Simulation summary

compound; symmetry; case; theory; result; experimental value
BeAl2O4; P-3m1; -; r²SCAN; volume 8.2 Å³ per atom; BeAl2O4 (Pnma): volume 8.14 Å³/atom (diffraction)
La2Bi; I4/mmm; (001) surface; GGA-PBE; WF 2.46 eV; -